1. RuRhPtAl (space group F-43m, cubic): WC DOS within ~0.2 eV of EF 1.431 states/eV per atom, ⟨vF⟩ 2.129 10⁵ m/s
2. BeHgSn2As4 (space group I-4, tetragonal): PET-MAD-S 1.6 (machine-learned potential) lowest optical phonon frequency at Γ (imaginary shown as negative) 53.39 cm-1
3. lead hafnium oxide (space group I4/m, tetragonal): PBEsol volume per atom 17 A^3/atom [expt.: PbHfO3 (Pbam): volume 14.10 Å³/atom (100 K, diffraction)]
4. HgZnSe2 (space group Pm): PET-OMAD-S (machine-learned potential) volume per atom 25 A^3/atom
5. H2Hg2O3 (space group P-3m1, trigonal): LDA volume per atom 11 A^3/atom
6. LiRa2ReO6 (space group Fm-3m): PET-MAD-S 1.6 (machine-learned potential) volume per atom 14 A^3/atom
7. SnGeSi4N8 (space group Pm, monoclinic), uniaxially strained by +1% along [100]: HSE06@PBE theoretical Eg^dir 4.318 eV
8. Hf4Mo3 (space group C2/m, monoclinic): PET-OMat-S (machine-learned potential) lowest optical phonon frequency at Γ (imaginary shown as negative) 84.12 cm-1
9. magnesium fluorozirconate (space group P4/mmm, tetragonal): OFR2 theoretical band gap 0.0 eV
10. Ba2BiTaO6 (space group C2/m, monoclinic), uniaxially strained by -1.5% along [010]: PBE0 theoretical Eg^dir 4.199 eV [expt.: Ba2BiTaO6 (R-3): band gap 3.2 eV (film, 40 nm, optical absorption)]
11. Ag3PS4 (space group Pmn21), +6.75% shear strain between [001] and [010]: B3LYP theoretical Eg^dir 2.590 eV [expt.: unstrained Ag3PS4 (Pmn21): optical gap 2.43 eV (at room temperature, by diffuse reflectance)]
12. MgCdCu4P4 (space group C2/m): r2SCAN formation energy from the elements -0.1 eV per atom
13. MnFe3Ni8 (space group Fmmm), +3% shear strain between [001] and [010]: EV93 DOS within ~0.4 eV of EF 0.863 states/eV per atom, spin polarization near the Fermi level -45.12 %, maximum spin magnetic moment on a single atom 3.132 μ_B
14. SrCd6As2 (space group P4/mmm, tetragonal), at 3 gigapascals: PET-MAD-S 1.6 (machine-learned potential) volume per atom 22 A^3/atom
15. Ag2CuIn (space group P3m1): r2SCAN (remark: doubtful) DOS within ~0.2 eV of EF 0.265 states/eV per atom
16. AlAs2GaN4 (space group I-4, tetragonal): PET-OMat-S (machine-learned potential) lowest optical phonon frequency at Γ (imaginary shown as negative) -381.2 cm-1
17. Sc4ZrO (space group C2/c): r2SCAN lattice constant a 14.33 Å, lattice parameter b 5.695 Å, cell length c 6.076 Å, crystallographic density Dx 3.982 g/cm³, average nearest-neighbour interatomic distance 2.389 Å, β (conventional cell) 105.1 °
18. CuWO3F2 (space group P21/m), at 8 GPa: r2SCAN theoretical band gap 1.5 eV
19. Cu2Bi2HfO4SeS (space group Cmcm, orthorhombic): HSE06 theoretical Eg^dir 1.718 eV
20. C26H26F2N2S3 (space group P-1, triclinic): TM (remark: doubtful: it includes the strain energy of another functional's geometry) formation energy from the elements -0.1 eV per atom
21. K2BaMnV2O8 (space group P-3m1, trigonal), -2% biaxial strain parallel to (11-20): PBEsol (remark: doubtful) directional harmonic mean hole mass ⟨1/mh*⟩⁻¹ 6.647 m₀
22. TaCo4Al3 (space group P4/mmm, tetragonal): LDA+SOC DOS within ~0.2 eV of EF 0.429 states/eV per atom
23. Cr7Ru (space group I4/mmm): MACE-MPA-0 (machine-learned potential) K0 209 GPa
24. SnC2N4 (space group Pn-3m, cubic): PBEsol lowest optical phonon frequency at Γ (imaginary shown as negative) -144.4 cm-1, average electronic part of the relative permittivity 2.292, long-wavelength index of refraction (isotropic average) 1.514, birefringence (ne − no) 0.000